DFT results

Y6ScInN8 [C2/m, monoclinic] by PBE → electron effective mass 0.27 m₀
ordered WSe0.5Te1.5 [P3m1, trigonal] by PET-OMAD-S+D3(BJ) (machine-learned potential) → lowest q = 0 optical phonon frequency ν_opt (minus sign if imaginary) 30.80 cm^-1
4H-germanium by r2SCAN → calculated direct gap Eg,dir 0.262 eV
Li2PtH4 [I4/mmm, tetragonal] by r2SCAN → hole effective mass mh* harmonically averaged over directions 1.257 m₀
K2ZnZrS4 [F-43m, cubic] by SevenNet-0 (machine-learned potential) → formation energy -0.9 eV atom⁻¹
MgAg2Al [Fm-3m] by PET-OMat-S (machine-learned potential) (remark: without LO-TO splitting) → top zone-centre optical mode 232 cm^-1
Cs2LiVO4 [Cmc21], +1% biaxial strain in the (001) plane by PBEsol (remark: doubtful) → electron effective mass 3.81 m₀
rock-salt HgS [Fm-3m] by PBE → bulk modulus 67 GPa; vs experiment: HgS (P3221): bulk modulus = 19.4 GPa (powder, high-pressure X-ray diffraction to 20 GPa)